Calculated properties

crystal & space group & theory & formation energy per atom [eV/atom] & experimental value \\
\hline
CaSiAs2 & I-42d & PET-OMAD-S (machine-learned potential) & -0.56 & - \\
cadmium gallium oxide spinel & - & r2SCAN meta-GGA & -1.88 & formation enthalpy = -1356 kJ/mol, or -2.007 eV/atom (298 K, Kubaschewski's thermochemical tables) \\